Compound, Space group, Case, Functional, Remark, Result, measured
Cd2Si2AsSb3, C2, -, PET-OMat-S (machine-learned potential), -, formation energy 0.04 eV atom⁻¹, -
Ti3Mg2, #166, -0.8% equibiaxial strain in (0001), LDA+SOC, -, magnetization M 0.35 μB/atom, -
BaCrF6, #166, +1% equibiaxial strain in (0001), MVS, -, density of states within about 0.2 eV of the Fermi energy 0.851 states/eV per atom; degree of spin polarisation around EF 100 %; maximum site-projected spin moment 2.058 μ_B, -
TiZrWN3, #174, -, DFT (PBEsol), -, formation energy -1.27 eV atom⁻¹, -
HfMo, Fd-3m, -, DFT (r2SCAN), -, lowest optical-branch frequency at the BZ center (negative for an imaginary mode) 117.3 cm-1, -
HfSnS2Se2, #164, -0.5% equibiaxial strain in (0001), PBE0, -, computed band gap Eg 1.41 eV, -
wurtzite GaP, P63mc, -, DFT (r2SCAN), -, computed minimum direct energy gap 1.742 eV, "GaP (P63mc): band gap = 2.19 eV (nanostructure, film, 10 K, photoluminescence excitation)"
wurtzite InAs, P63mc, -4.5% biaxial strain in the (0001) plane, DFT (PBEsol), without LO-TO splitting, highest Γ-point phonon frequency 228 cm-1, "InAs (P63mc): highest zone-centre phonon = 217.2 cm⁻¹ (nanostructure, 78 K, Raman scattering)"
Ti2PdAl8, #123, -, WC, -, average volume per atom 16.0 Å³/atom, -
GaAlNP, #160, under an applied pressure of 6 GPa, DFT (r2SCAN), -, relative volume variation -4.680 %, -
BaSeO3, #11, -, DFT (r2SCAN), -, lattice parameter along the a axis 4.709 angstrom; lattice constant b 5.660 angstrom; c 6.864 angstrom; theoretical density 5.019 g cm⁻³; average nearest-neighbor distance ⟨dNN⟩ 1.917 angstrom; angle between the a and c axes of the conventional cell 107.1 °, "a = 4.677, b = 5.645, c = 6.851 Å (single crystal, single-crystal X-ray diffraction, on the paper's own axes)"
CSi3, P-3m1, -, hybrid DFT (HSE06), -, lowest optical-branch frequency at the BZ center (negative for an imaginary mode) 85.16 cm-1, -
GaSb, -, -2% equibiaxial strain in (001), r²SCAN+D4, -, average volume per atom 27.8 Å³/atom, -
SnPbGe2Te6, P312, -, mBEEF, -, density of states within about 0.2 eV of the Fermi energy 0.282 states/eV per atom, -
Sn4SeS5, #6, -, hybrid DFT (HSE06), doubtful: it includes the strain energy of another functional's geometry, formation energy -0.30 eV atom⁻¹, -
CuInSSe, I212121, -, SevenNet-0 (machine-learned potential), -, lowest optical-branch frequency at the BZ center (negative for an imaginary mode) 51.07 cm-1, -
LiRh2Al, #225, -, OFR2, -, formation energy -0.62 eV atom⁻¹, -
Li2TlCl3, #71, -, DFT (LDA), -, CBM effective mass 0.56 m_e, -
α-Pt2Si, -, -2% [001] uniaxial strain, DFT (r2SCAN), -, "in-plane ρλ product 16.70 10⁻¹⁶ Ω m²; c-axis resistivity–mean free path product 6.370 10⁻¹⁶ Ω m²; ΔE vs. the undeformed cell 3.936 meV/atom; σ (uniaxial, tension positive) -3.752 GPa", -
Na3Ag2AuC6, #12, -, MACE-MPA-0 (machine-learned potential), -, formation energy 0.29 eV atom⁻¹, -
TiV2Ga3, Cmmm, "+2.4% uniaxial strain along [010], other dimensions held", DFT (PBEsol), without LO-TO splitting, highest Γ-point phonon frequency 308 cm-1, -
InAlSb2, #115, -, hybrid DFT (HSE06), -, computed minimum direct energy gap 1.150 eV, -
MgNbCuNi, #216, -, SevenNet-l3i5 (machine-learned potential), -, lowest optical-branch frequency at the BZ center (negative for an imaginary mode) 81.61 cm-1, -
AlIrZn2, #119, -, DFT (PBEsol), -, formation energy -0.38 eV atom⁻¹, -